First-principles data

1. Mn6SnP4 (space group P-6m2): GGA-PBE max. atomic spin moment ms 1.870 μ_B
2. MnBiF6 (space group No. 67): r²SCAN max. atomic spin moment ms 3.770 μ_B
3. MnLuGe (space group No. 62): GGA-PBE max. atomic spin moment ms 3.080 μ_B
4. MnNaK3Cl6 (space group No. 167), AFM, alternating (0001) planes: r²SCAN max. atomic spin moment ms 4.479 μ_B
5. VZn4N4 (space group No. 215): HSEsol max. atomic spin moment ms 1.157 μ_B
6. CrCuTe2 (space group No. 164): HSE03 max. atomic spin moment ms 3.525 μ_B
7. SrMnO3 (space group I4/mcm): GGA-PBE max. atomic spin moment ms 2.222 μ_B; vs lab value: SrMnO3 (cubic perovskite, Pm-3m): ordered moment 2.6 μB (for Mn)
8. MnZnS2 (space group Cm), +2% biaxial strain in the (010) plane: HSE max. atomic spin moment ms 4.371 μ_B
9. Ni3LaB (space group No. 74): GGA-PBE max. atomic spin moment ms 0.000 μ_B
10. MnS (space group R-3m), -0.8% uniaxial strain along [0001]: WC max. atomic spin moment ms 4.097 μ_B, elastic strain energy 0.328 meV/atom, applied uniaxial stress (σ > 0 for tension) -0.771 GPa; vs lab value: unstrained MnS (α, Fm-3m): ordered moment 5 μB (for Mn, low temperature, neutron diffraction)
11. Mn3CaSr2O6 (space group No. 69): PBE+U max. atomic spin moment ms 4.410 μ_B
12. MnRbB3F12 (space group No. 8): PBE+U max. atomic spin moment ms 4.700 μ_B
13. CuNdLaO4 (space group No. 107), uniaxially strained by -2.4% along [110], zero transverse strain: GGA-PBE max. atomic spin moment ms 2.660 μ_B, applied uniaxial stress (σ > 0 for tension) -7.572 GPa
14. α-quartz-type FePO4 (space group P3121), -1.5% biaxial strain in the (11-20) plane: SCAN (remark: not the ground state) max. atomic spin moment ms 4.108 μ_B; vs lab value: FePO4 (Pnma): ordered moment 4.15 μB (for Fe, at 2 K, by neutron diffraction, on a powder)
15. CrSnO3 (space group No. 11): r²SCAN max. atomic spin moment ms 2.900 μ_B
16. BiFeO3 (space group P4mm): r²SCAN max. atomic spin moment ms 3.935 μ_B; vs lab value: BiFeO3 (R3c): ordered moment 3.8 μB (for Fe, approximate)